Computed values

r2SCAN+U run on Fe3 O12 Re1 Sr4 (Im-3m) finished: theoretical VBM–CBM gap = 0.69 eV
HSE06 hybrid DFT run on RbBiS2 (R-3m) finished: theoretical VBM–CBM gap = 2.03 eV; vs experimental value: band gap = 1.36 eV (300 K, thermal gap)
HSE06 hybrid DFT run on Ca1 Mn1 O6 Tc2 (Pc) finished: theoretical VBM–CBM gap = 2.51 eV
r2SCAN meta-GGA run on As3 Cs2 K1 Zn3 (P63/mcm) finished: theoretical VBM–CBM gap = 0.74 eV